Computed values

compound, space group, method, remark, result, experiment
CdHgSe2, P-4m2, RPBE, -, wavenumber of the lowest-lying optical phonon at the Brillouin zone centre (negative if imaginary) 28.99 cm-1, -
cubic CaZrO3, Pm-3m, GGA-PBE, -, Voigt–Reuss–Hill shear modulus 84.92 GPa; E_VRH 215.4 GPa; C11 324.3 GPa; C12 70.43 GPa; C44 64.56 GPa, CaZrO3 (Pnma): Young's modulus = 180 GPa (ceramic)
CuTi, "R-3m, No. 166", PET-OMat-S (machine-learned potential), -, cell volume per atom 14 Å3/atom, CuTi (P4/mmm): volume = 14.08 Å³/atom (diffraction)
CsHgSbSe3, "Cmc21, No. 36", PBE0@PBE, -, theoretical lowest direct band-gap energy E_dir 2.397 eV, "CsHgSbSe3 (Cmcm): band gap = 1.6 eV (powder, diffuse reflectance)"
cadmium telluride, "I-4m2, No. 119", GGA-PBEsol, doubtful, cell volume per atom 27 Å3/atom, CdTe (F-43m): volume = 34.01 Å³/atom (diffraction)
AlB2N3, "P63/mmc, No. 194", rev-vdW-DF2, -, formation energy -0.6 eV/atom, -
Cd6SSe5, "P3m1, No. 156", AM05, -, formation energy -0.5 eV/atom, -
α-quartz SiO2, P3121, LDA, -, cell volume per atom 11 Å3/atom, volume = 12.55 Å³/atom (diffraction)